Computed values

crystal & symmetry & system & experiment & functional & result \\
\hline
LuNiC2 & Amm2 & - & a = 3.451, b = 4.479, c = 5.986 Å (single crystal, 298 K, single-crystal XRD, on the paper's own axes) & rev-vdW-DF2 & lattice parameter a 3.440 Å; cell length b 4.474 Å; c-axis lattice parameter 5.942 Å \\
CsCl-type FeAl & - & - & formation enthalpy = -50 kJ/mol (B2) & BEEF-vdW & enthalpy of formation -0.30 eV/atom \\
CdTe & - & - & volume = 34.01 Å³/atom (diffraction) & r2SCAN+rVV10 & V/N 34.6 Å^3/atom \\
rutile CrO$_{2}$ & - & - & - & BEEF-vdW & P-wave velocity 8.79 km s⁻¹; transverse sound velocity v$_{t}$ 4.88 km s⁻¹; T$_{D}$ 743 K \\
Pb7O4(BO3)Br3 & C2/c & - & volume = 21.17 Å³/atom (293 K, diffraction) & HSEsol & V/N 20.9 Å^3/atom \\
stibnite (Sb$_{2}$S$_{3}$) & - & on the r2SCAN+rVV10 structure & smallest direct gap = 1.72 eV (single crystal, direct, optical absorption) & an optimally tuned hybrid with spin-orbit coupling & theoretical minimum direct energy gap 1.89 eV \\
CdSb & Pbca & - & - & LDA & C33 82.8 GPa; C44 14.1 GPa; C66 23.1 GPa \\
Ag5SbS4 & Cmc21 & - & band gap = 1.62 eV (stephanite, powder, diffuse reflectance spectroscopy) & r2SCAN0 & theoretical minimum direct energy gap 2.55 eV \\
EuGa$_{2}$Se$_{4}$ & #70 & - & a = 12.736, b = 21.336, c = 21.579 Å (diffraction, on the paper's own axes) & LDA & lattice parameter a 12.556 Å; cell length b 20.713 Å; c-axis lattice parameter 20.872 Å \\
alpha-quartz GeO$_{2}$ & #152 & - & a = 4.982, c = 5.659 Å (hexagonal) & HSE06 & lattice parameter a 5.067 Å; c-axis lattice parameter 5.699 Å \\
A15 Nb$_{3}$Al & #223 & - & - & rev-vdW-DF2 & Nb spin moment 0.00 Bohr magnetons \\
MnV$_{2}$O$_{4}$ & #227 & - & - & AM05 & G (polycrystalline average) 43.2 GPa; orientation-averaged Young's modulus 119 GPa; polycrystalline Poisson's ratio ν 0.382; C11 214 GPa; C12 146 GPa; C13 146 GPa \\